[PBE] MoSeTe, free-standing 2D crystal: theoretical smallest direct gap = 1.272 eV
[r2SCAN+D3(BJ)] BaAu2 (P6/mmm): volume = 27.9 Å³ per atom; vs lab value: volume 27.44 Å³/atom (diffraction)
[PBE] ordered Ca0.5Sr0.5Ti0.5Zr0.5O3 (F-43m): volume = 13.1 Å³ per atom
[PBEsol] NbTiN2 (C2/m), -2% biaxial strain in the (001) plane: volume = 9.7 Å³ per atom
[PBE+D3(BJ)] ordered Ge0.25Si0.75O2 (C2), +2% biaxial strain in the (001) plane, other dimensions held: theoretical smallest direct gap = 4.572 eV
[LAK] ordered MnZr0.5Ti0.5O3 (R3): magnetic moment = 0.00 μB per atom
[PBE] YGa2N3 (Immm): lowest optical phonon at the zone centre (negative if imaginary) = -263.8 cm⁻¹
[mBJ] cubic TiSnO3 (Pm-3m) (remark: doubtful): electron effective mass = 0.83 electron masses
[LDA] 2H-tungsten diselenide, +3% uniaxial strain along [11-20], other dimensions held (remark: without LO-TO splitting): highest zone-center phonon = 305 cm⁻¹; vs lab value: unstrained WSe2 (P63/mmc): highest zone-centre phonon 310 cm⁻¹ (resonant Raman scattering)
[GLLB-SC] alpha-cristobalite-like carbon dioxide: theoretical smallest direct gap = 10.53 eV
[PBE+rVV10L] InCuI4 (R-3m): density of states within about 0.4 eV of the Fermi level = 0.770 states/eV per atom
[PW91] ordered K0.5Li0.5Te (P63/mmc), at 6 GPa (remark: without LO-TO splitting): highest zone-center phonon = 272 cm⁻¹
[PET-OMat-S (machine-learned potential)] cubic double perovskite GaSr2SbO6: volume = 12.7 Å³ per atom
[MACE-MPA-0 (machine-learned potential)] Ti3CrMo2N6 (P-6): volume = 10.2 Å³ per atom
[PET-OMat-S (machine-learned potential)] SnSi5C6 (P3m1), -4.5% biaxial strain in the (0001) plane: volume = 10.5 Å³ per atom
[PET-OMat-S (machine-learned potential)] BiNa3O4 (I-42m): volume = 17.8 Å³ per atom; vs lab value: BiNa3O4 (P2/c): volume 13.08 Å³/atom (diffraction)